RbCdI3 (P63mc, no. 186); r2SCAN meta-GGA; E_form -1.2 eV atom⁻¹
B1 PbS, at 3 GPa; DFT-LDA (remark: without LO-TO splitting); highest-frequency Γ mode without LO–TO splitting 90 cm^-1; vs lab value: PbS (Fm-3m) at ambient pressure: highest zone-centre phonon = 65 cm⁻¹ (at 300 K)
ordered Mo0.5W0.5Te2 (P-6m2, no. 187); GGA-PBE (remark: doubtful); hole conductivity effective mass (directional harmonic mean) 0.558 m_e
W2MoO9 (Cmmm, no. 65), -1.5% uniaxial strain along [010]; GGA-PBE (remark: doubtful: the gap is so narrow that the bands may be inverted); m_e* 0.23 m_e
Ag2CdSnO4 (P4mm, no. 99); optB88-vdW; DOS within ~0.2 eV of E_F 0.346 states/eV per atom
Zn6S5Se (P3m1, no. 156); PET-MAD-S 1.6 (machine-learned potential); E_form -1.0 eV atom⁻¹
HgS (I4/mmm, no. 139); r2SCAN meta-GGA (remark: doubtful: it includes the strain energy of another functional's geometry); energy per atom referenced to the Cmcm structure -87.97 meV atom⁻¹
Co (Fm-3m, no. 225), -0.5% biaxial strain in the (110) plane; GGA-PBE; volume per atom 11 A^3/atom; vs lab value: unstrained Co (Fm-3m): volume = 11.17 Å³/atom (diffraction)
Hf2ZrTi2N5 (I4/mmm, no. 139), +1.5% biaxial strain in the (001) plane; PET-OMat-S (machine-learned potential); volume per atom 11 A^3/atom
VO2(R), at 6 GPa; AM05; net magnetic moment μ 0.3 μB/atom
ordered WGe0.5Si1.5 (Amm2, no. 38), +0.8% biaxial strain in the (001) plane; GGA-PBEsol; a 4.604 Å; b 4.607 Å; c lattice constant 7.886 Å; theoretical density 10.42 g/cm³; average nearest-neighbor distance ⟨d_NN⟩ 2.606 Å; smallest first-neighbour distance of tungsten 2.619 Å
HfNb2CN2 (P3m1, no. 156), +2.25% shear strain between [1-100] and [0001]; r2SCAN meta-GGA; average nearest-neighbor distance ⟨d_NN⟩ 2.204 Å; smallest first-neighbour distance of carbon 2.210 Å; first-shell C bond distance (max.) 2.263 Å
GaN (P63/mmc, no. 194), at 2 GPa; WC; computed min. direct gap 1.604 eV; vs lab value: GaN (hexagonal, P63mc) at ambient pressure: band gap = 3.45 eV
Ba2ScTaO6 (P4/mmm, no. 123); GGA-PBEsol; compression modulus 159 GPa
stishovite (SiO2); non-SCC DFTB (tight binding); energy per atom referenced to the Ima2 structure 163.0 meV atom⁻¹
HfW2CN2 (P3m1, no. 156), on the lattice of HfNb2CN2; optB88-vdW; DOS within ~0.2 eV of E_F 0.506 states/eV per atom
hexagonal CdH2O2, +4.5% uniaxial strain along [11-20], other dimensions held; HSE06@PBE; computed min. direct gap 3.603 eV
Mg4Zn3O7 (Imm2, no. 44); GGA-PBE; a 3.035 Å; b 4.283 Å; c lattice constant 21.22 Å; theoretical density 4.878 g/cm³; average nearest-neighbor distance ⟨d_NN⟩ 2.129 Å; smallest first-neighbour distance of oxygen 2.111 Å
TaPt3 (Pmmn, no. 59), -3% biaxial strain in the (001) plane, other dimensions held; GGA-PBEsol; DOS within ~0.2 eV of E_F 0.539 states/eV per atom; strain-induced change in total energy 64.93 meV atom⁻¹; avg. in-plane stress (+ = tension) -24.42 GPa
CrMoO6 (P4/mmm, no. 123); GGA-PBEsol; E_form -1.6 eV atom⁻¹
MoVS4, sheet, +0.8% uniaxial strain in its plane, at right angles to a shortest lattice vector; GGA-PBEsol; DOS within ~0.2 eV of E_F 0.526 states/eV per atom; strain-induced change in total energy 0.597 meV atom⁻¹; uniaxial stress as force per unit width (positive for tension) 0.857 N/m
NbP (I41md, no. 109), -3% biaxial strain in the (001) plane; GGA-PBE; strain-induced change in total energy 34.19 meV atom⁻¹; avg. in-plane stress (+ = tension) -11.44 GPa
Ga2AlP2As (P3m1, no. 156); GGA-PBE; E_form -0.4 eV atom⁻¹
ordered In0.5Ga0.5Te (P-6m2, no. 187), +0.8% biaxial strain in the (0001) plane; r²SCANh; computed min. direct gap 0.990 eV
PdNi (Pmmn, no. 59); GGA-PBEsol; DOS within ~0.2 eV of E_F 1.582 states/eV per atom; average electron speed at the Fermi level 2.306 10⁵ m/s; spin polarisation near the Fermi level -78.04 %; maximum local spin moment 0.784 μ_B; free-carrier plasma energy averaged over all directions 6.099 eV; ρ_0λ averaged over transport directions 5.680 10⁻¹⁶ Ω m²
MnTe (R-3m, no. 166); MS2; computed electronic band gap 0.2 eV; vs lab value: MnTe (B8, P63/mmc): optical gap = 1.3 eV
WAg (Pm-3m, no. 221); LAK; DOS within ~0.2 eV of E_F 1.110 states/eV per atom; average electron speed at the Fermi level 4.020 10⁵ m/s
HfSnTe4, 2D form; r2SCAN meta-GGA (remark: doubtful: it includes the strain energy of another functional's geometry); E_form -0.5 eV atom⁻¹
Co2NiGe6 (P-3m1); PET-OMat-S (machine-learned potential) (remark: without LO-TO splitting); highest-frequency Γ mode without LO–TO splitting 254 cm^-1
Sr2MgWO6 (I4/m, no. 87), at 10 GPa; GGA-PBE; average electronic part of the relative permittivity 4.399; directionally averaged long-wavelength refractive index 2.097; birefringence n_∥ − n_⊥ relative to the optic axis 0.017
Ge3SSeTe (Cm, no. 8), +1.6% uniaxial strain along [001]; LAK; computed electronic band gap 0.2 eV
Al2SnO5 (P-1, no. 2); GGA-PBE; first-shell O bond distance (max.) 2.009 Å